First-principles data

| Formula | Symmetry | Case | Method | Remark | Result | measured |
|---|---|---|---|---|---|---|
| LaAuSb2 | #129 | - | DFT-r2SCAN | without dispersion, so weakly bound layers or chains may lie too far apart | cell length a 4.452 Å; cell length c 10.698 Å | a = 4.434, c = 10.472 Å (tetragonal ZrCuSi2 type, powder XRD) |
| B2 YAl | - | - | RPBE | - | cell length a 3.636 Å | a = 3.754 Å (CsCl type, 298 K) |
| Ca-Sn co-doped wurtzite AlN with 16.7% Ca and 16.7% Sn on the cation sites | - | no applied stress, one SQS realization with cell contents Al32Ca8Sn8N48 | DFT (LDA) | not checked against measurements | cell length a 3.253 Å; cell length c 5.182 Å | - |
| polar orthorhombic (Pca21) ZrO2 with Zn on 3.12% of the cation sites and compensating vacancies on 1.56% of the O sites | - | (001) film at 0% biaxial strain, one quasi-random Zr31ZnO63 cell | DFT (LDA) | not checked against measurements | cell length a 5.206 Å; b-axis length 5.014 Å; cell length c 5.043 Å | - |